InGa2PAs2 [I-4m2, tetragonal], (100) surface plane, d_slab = 4.0 Å by HSE06@PBE -> VBM depth below vacuum 5.37 eV
ordered Ge0.5Si0.5O2 [Cmmm, orthorhombic], (010) surface plane, d_slab = 9.2 Å by PBE -> conduction band minimum below the vacuum level 5.86 eV
PdCoO2 delafossite, (11-20) surface plane, d_slab = 5.7 Å by PBE -> vacuum work function 4.82 eV [observed: PdCoO2 (R-3m): work function 7.8 eV (single crystal, (0001) face, scanning tunnelling microscopy)]
In2Al3GaSe4S2, 2D sheet by r²SCAN -> mixing enthalpy ΔH_mix with respect to InGa2Se2S and InAl2Se2S in the same 2D structure -5.310 meV per atom
GeSiCSn [P6_3mc, hexagonal], neutral Sn_Si center, simulation box of 32 atoms by PBEsol -> DOS near E_F (about ±0.4 eV) 0.115 states/eV per atom
ZnNiTe2 [P-3m1, trigonal], (10-10) surface plane, d_slab = 7.3 Å by PBE (remark: doubtful: it includes the strain energy of another functional's geometry) -> surface energy per unit area 0.14 J/m^2
ordered Sc0.25Ga0.5Al0.25N [P2/m, monoclinic] by PBE -> directional harmonic mean hole mass ⟨1/m_h*⟩⁻¹ 0.585 mₑ
CdZn2S3 [P3m1, trigonal], neutral V_S center (site 4 of 6), supercell size: 36 atoms, reference: pure elements by WC (remark: doubtful: it includes the strain energy of another functional's geometry) -> formation enthalpy 2.59 eV
indium monoselenide [R3m, rhombohedral] by HSE06@PBE -> computed bandgap energy 0.90 eV [observed: band gap 1.35 eV (at an unstated temperature, from exciton peaks in transmission)]
HfMoO5 [Pmn21], (100) surface, 3.8 Å film by PBE0@PBE -> VBM depth below vacuum 8.34 eV
3R-MoSSe [R3m], sheet, 2 layers by LDA (remark: doubtful) -> effective mass of electrons 0.73 mₑ
ordered Ge0.25Si0.75O2 [C2, monoclinic], Ag_Si center (site 2 of 2), 1 of 6 replaced by PBE -> average of the 4 shortest interatomic distances from the doping site 1.980 Å, relative change in volume per atom 0.631 %
MgIn2Sb [Cm, monoclinic], (010) surface plane, d_slab = 10.3 Å by PBEsol -> surface energy per unit area 0.48 J/m^2
nickel metaphosphate [P-31m, trigonal] by PBEsol (remark: not the ground state; doubtful) -> computed gap between the highest occupied and lowest unoccupied levels 1.231 eV
ordered Mg0.5Cd0.25Zn0.25S [Pm, monoclinic], Sb_S center (next to 3 Mg and 1 Zn), 1 of 16 replaced by PW91 (remark: doubtful) -> net spin magnetization integrated over the cell 0.333 μ_B, largest local magnetic moment (spin contribution) 0.185 μ_B
tetragonal Heusler FeRh2Sb by MACE-MPA-0 (machine-learned potential) -> cell volume per atom 15.2 Å^3/atom